compound & space group & method & V/N [Å^3/atom] & measured \\
\hline
Li$_2$SiO$_3$ & Cmc2$_1$ & revPBE & 10.5 & volume 9.84 Å³/atom (diffraction) \\